DFT results

GGA-PBEsol run on C [Fd-3m] (remark: without LO-TO splitting) finished: highest zone-center phonon = 1310 cm-1 [experiment: highest zone-centre phonon 1332 cm⁻¹ (diamond, single crystal, Raman)]
r2SCAN meta-GGA run on TaAuAl [P63/mmc] finished: lowest optical phonon at the zone centre (negative if imaginary) = 61.78 cm⁻¹
r2SCAN meta-GGA run on WSiGe [P3212] finished: lowest optical phonon at the zone centre (negative if imaginary) = 129.7 cm⁻¹
DFT-LDA run on Mg3HfZr2Ir3Al3 [Imm2] (remark: doubtful: it includes the strain energy of another functional's geometry) finished: energy of mixing from MgZrIrAl and MgHfIrAl in the F-43m structure = -0.130 meV/atom
r2SCAN meta-GGA run on LuZr3 [Pmm2] finished: volume = 24.5 Å³/atom
GGA-PBEsol run on HgAs2O6 [P-31m] (remark: doubtful) finished: computed smallest direct gap = 1.420 eV
SevenNet-l3i5 (machine-learned potential) run on Zr3Cu2 [I4/mmm] finished: volume = 18.9 Å³/atom
r2SCAN meta-GGA run on rhombohedral barium bismuth oxide, [0001] axis strained uniaxially by +0.8% finished: energy relative to the unstrained cell = 0.421 meV/atom, uniaxial stress, positive in tension = 1.021 GPa
GGA-PBEsol run on Sc4InSiC2 [P-6m2] finished: bulk modulus = 99 GPa
GGA-PBEsol run on AgCuAsO4 [I-4], +4.5% shear strain between [100] and [001] finished: lowest optical phonon at the zone centre (negative if imaginary) = 71.58 cm⁻¹
r2SCAN meta-GGA run on Cu2PbTe3 [Cm] finished: density of states within about 0.4 eV of the Fermi level = 0.513 states/eV per atom, highest zone-centre vibration of the computed cell = 171.3 cm⁻¹
GGA-PBEsol run on CsRbSn2O3 [C2] finished: lowest optical phonon at the zone centre (negative if imaginary) = 60.95 cm⁻¹, mean electronic relative permittivity = 4.787, long-wavelength refractive index (mean over directions) = 2.188
SevenNet-0 (machine-learned potential) run on ZrTi3N2S2 [P3m1] finished: lowest optical phonon at the zone centre (negative if imaginary) = 103.4 cm⁻¹
GGA-PBEsol run on Cs4Ag2CuAuTe4 [Imm2] (remark: doubtful: the gap is so narrow that the bands may be crossed or inverted) finished: computed band gap = 0.03 eV
MACE-MPA-0 (machine-learned potential) run on Pd3PtAg2S6 [P-3m1] finished: energy of mixing from Pd2AgS3 and Pt2AgS3 in the P-3m1 structure = -11.87 meV/atom
PET-OMat-S (machine-learned potential) run on TiSi2C3 [P3m1] finished: lowest optical phonon at the zone centre (negative if imaginary) = 123.6 cm⁻¹
r2SCAN meta-GGA run on HfVInC [P-3m1] finished: resistivity from phonons at 300 K (in the basal plane) = 33.62 μΩ cm, resistivity from phonons at 300 K (along c) = 334.8 μΩ cm, electron-phonon coupling constant λ = 1.074, electrons' mean free path at 300 K = 5.584 nm
GGA-PBEsol run on Mg2Rh3In [Cmmm], -2.25% uniaxial strain along [100] finished: volume = 15.0 Å³/atom
DFT-LDA run on SiH3Br [Cmc21], at 4 GPa (remark: doubtful: it relaxed to a cell whose proportions differ from the given one's by over 8%) finished: lowest optical phonon at the zone centre (negative if imaginary) = 55.31 cm⁻¹
r2SCAN meta-GGA run on LiNO3 [R-3c] finished: formation energy = -1.03 eV/atom [experiment: formation enthalpy -115.47 kcal/mol (298 K)]
MS2 run on HfAuGa [F-43m] finished: electron effective mass = 0.36 m_e
GGA-PBEsol run on tI16-B2CO, pressurized to 10 GPa finished: static dielectric constant = 10.8
r2SCAN meta-GGA run on CdAgZn [P-6m2] finished: volume = 17.4 Å³/atom
GGA-PBEsol run on NbRuPtCu [Pmmm] finished: formation energy = -0.33 eV/atom
GGA-PBEsol run on Y2S [P4/nmm], at the lattice parameters of Sc2S (remark: doubtful: two programs disagree under PBEsol) finished: resistivity times mean free path, ρλ (along c) = 17.10 10⁻¹⁶ Ω m²
PET-OMat-S (machine-learned potential) run on ordered Ga0.25Al0.75N [R-3m], [1-100] axis strained uniaxially by +0.75% finished: mean lattice thermal conductivity at 300 K = 14.43 W/(m K), lattice thermal conductivity across the c axis at 300 K = 17.29 W/(m K), lattice thermal conductivity along the c axis at 300 K = 8.688 W/(m K), mean lattice thermal conductivity at 300 K with a single isotope of each element = 14.48 W/(m K)
DFT-LDA run on Ca2PI [R-3m] finished: volume = 27.4 Å³/atom [experiment: volume 29.75 Å³/atom (diffraction)]
GGA-PBEsol run on LiAgB2Se4 [I-4] finished: elastic constant C13 = 59.85 GPa, elastic constant C33 = 79.02 GPa, elastic constant C44 = 35.37 GPa, Poisson's ratio (Hill average) = 0.328, longitudinal speed of sound in a polycrystal = 4.539 km/s, transverse speed of sound in a polycrystal = 2.295 km/s
GGA-PBEsol run on HfSn3S8 [R-3m] (remark: without LO-TO splitting) finished: highest zone-center phonon = 327 cm-1
DFT-LDA run on InGeTe [R-3m] finished: formation energy = -0.16 eV/atom
RPA@r²SCAN run on ScTiAl4 [F-43m] finished: formation energy = -0.42 eV/atom
B3LYP run on dicopper oxide [Pn-3m], [110] axis strained uniaxially by -1.5% finished: computed smallest direct gap = 2.483 eV [experiment: unstrained Cu2O (Pn-3m): band gap 2.2 eV (0 K)]